monoclinic Pt3Si, -0.75% biaxial strain parallel to (001) by r²SCAN -> lattice constant a 7.621 Å, lattice constant b 7.801 Å, lattice constant c 5.397 Å, density 17.19 g/cm³, mean distance to the nearest neighbour 2.381 Å, shortest distance from Pt to its first shell of neighbours 2.340 Å; vs experimental value: Pt3Si (C2/m): a = 7.724, b = 7.767, c = 5.39 Å (on the paper's own axes); unstrained Pt3Si (α, low-temperature, GePt3 type, C2/m): density 17.56 g/cm³
monoclinic BiLaSrBaO6 in Cm by HSE06 -> onset of strong absorption (10 per μm) 4.401 eV, reflectance at 589 nm 11.12 %, refractive index at 589 nm 2.001, extinction coefficient at 589 nm 0.000, refractive index at 193 nm 2.204, extinction coefficient at 193 nm 0.077
triclinic NO2 (nitrogen(IV) oxide) in P-1, pressurized to 1.5 GPa by r²SCAN+rVV10 -> calculated smallest direct gap 2.812 eV
tetragonal PtPdSi2 in P4mm, uniaxially strained by -0.5% along [100] by SOGGA -> density of states within about 0.2 eV of the Fermi level 0.186 states/eV per atom, mean Fermi velocity 7.362 10⁵ m/s, energy relative to the unstrained cell 0.128 meV/atom, uniaxial stress, positive in tension -0.530 GPa